1. hexagonal Al3Sc2Zr2 (P6/mmm, No. 191): DFT-PBE computed energy band gap 0.00 eV
2. rhombohedral Co3Cu2Pt3 (R3m, No. 160): revPBE total magnetic moment per atom 0.77 μ_B/atom
3. orthorhombic MoNbSe8W2 (Pmm2, No. 25), +3% axial strain along [001] at fixed cross-section: GFN1-xTB (tight binding) electronic density of states near the Fermi level (within about 0.4 eV) 0.303 states/eV per atom, total energy per atom referenced to zero strain 7.260 meV atom⁻¹, applied uniaxial stress (σ > 0 for tension) 3.910 GPa
4. trigonal ordered MgBr1.5I0.5 (P3m1, No. 156), pressure: 1 GPa: r2SCAN+rVV10 computed energy band gap 3.75 eV
5. rhombohedral AlAs5Ga2In2 (R3m, No. 160), ordered R3m structure with 43% unlike-atom pairs: DFT-r2SCAN V/N 25.0 Å3/atom
6. tetragonal O3PbSr (I4/mcm, No. 140): DFT-PBEsol lowest Γ-point phonon frequency excluding acoustic modes (imaginary reported as negative) -128.8 cm-1
7. orthorhombic Fe2MnNi5 (C222, No. 21), biaxially strained by +3% in the (001) plane, cell otherwise fixed: DFT-PBEsol electronic density of states near the Fermi level (within about 0.2 eV) 0.913 states/eV per atom, electron spin polarization in an energy window around E_F -53.19 %, largest on-site spin moment 3.154 Bohr magnetons, total energy per atom referenced to zero strain 25.78 meV atom⁻¹, mean in-plane stress σ_∥ (positive = tensile) 11.86 GPa
8. RbSrLaWO6 (F-43m): DFT (LDA) V/N 15.1 Å3/atom
9. trigonal Cd2Hg2S3Se (P3m1, No. 156): PBE+D3 V/N 26.6 Å3/atom
10. hexagonal C2SiTaTi2 (P-6m2, No. 187): AM05 (remark: doubtful: it includes the strain energy of another functional's geometry) ΔH_f -0.85 eV atom⁻¹
11. elpasolite Cs2NaLaCl6 (Fm-3m): RPBE isotropic shear modulus μ (Hill approximation) 8.63 GPa, Hill-averaged Young's modulus 22.35 GPa, second-order elastic constant C11 32.81 GPa, second-order elastic constant C12 10.79 GPa, second-order elastic constant C44 7.33 GPa
12. orthorhombic Bi2O6W (Aea2, No. 41): DFT-r2SCAN (remark: doubtful: it includes the strain energy of another functional's geometry) ΔH_f -1.84 eV atom⁻¹; vs measured: Bi2O6W (Pca21): formation enthalpy = -1.659 eV/atom (oxide-melt solution calorimetry)
13. tetragonal AlGaPdPt (P4mm, No. 99): DFT-PBEsol ΔH_f -0.74 eV atom⁻¹
14. Ge3Si5 (Amm2), +4.5% biaxial strain in the (001) plane: DFT-PBEsol lowest Γ-point phonon frequency excluding acoustic modes (imaginary reported as negative) 77.68 cm-1
15. monoclinic CdPTe3 (C2/m, No. 12): PBE+D3(BJ) V/N 29.9 Å3/atom
16. Bi2Pd (I4/mmm): vdW-DF-C09 electronic density of states near the Fermi level (within about 0.2 eV) 0.423 states/eV per atom, average band velocity magnitude at E_F 8.744 10⁵ m/s
17. A15 GaV3: DFT-PBEsol a-axis lattice constant 4.722 Å, ρ_calc 7.019 g/cc, average nearest-neighbor distance ⟨d_NN⟩ 2.431 Å, minimum first-shell distance around V 2.361 Å, longest V–X distance (X = first-shell neighbor) 2.892 Å; vs measured: a = 4.816 Å (A15), density = 6.6 g/cm³ (A15 (Cr3Si type))
18. Ni4N (Pm-3m), +0.5% biaxial strain in the (110) plane: DFT-PBEsol V/N 10.0 Å3/atom
19. hexagonal GaP: DFT-PBE V/N 20.9 Å3/atom; vs measured: GaP (F-43m): volume = 20.24 Å³/atom (diffraction)
20. monoclinic As3In7P4 (Cm, No. 8): PBE+D3(BJ) computed energy band gap 0.23 eV
21. Hf3SnO8 (P4/mmm): DFT-r2SCAN ΔH_f -3.18 eV atom⁻¹
22. cubic Ge4ScSn3 (Pm-3m, No. 221): DFT-r2SCAN (remark: doubtful) electronic density of states near the Fermi level (within about 0.2 eV) 0.590 states/eV per atom
23. tetragonal NbO4Ti (I-4m2, No. 119): DFT-PBEsol total magnetic moment per atom 0.09 μ_B/atom
24. monoclinic In2N3Y (C2/c, No. 15), (001) in-plane biaxial strain of -4.5%: PET-MAD-S 1.6 (machine-learned potential) V/N 12.4 Å3/atom